{"formula": "WSnS4", "sg": "No. 59", "case": "sheet, thickness of 2 layers", "xc": "r2SCAN+rVV10+SOC", "calculated energy gap [eV]": 0.00}
{"formula": "HoTiGe", "sg": "P4/nmm", "case": "(100) surface, 4.0 Å film", "xc": "r2SCAN", "calculated energy gap [eV]": 0.00}
{"formula": "PdCo2NiGe2", "sg": "No. 156", "xc": "HISS", "calculated energy gap [eV]": 0.00}
{"formula": "Hf2SSe3", "sg": "No. 10", "case": "sheet, 1-layer-thick film", "xc": "LDA", "calculated energy gap [eV]": 0.57, "experiment": "bulk Hf2SSe3 (alloy, P-3m1): band gap 1.35 eV (300 K, optical absorption edge)"}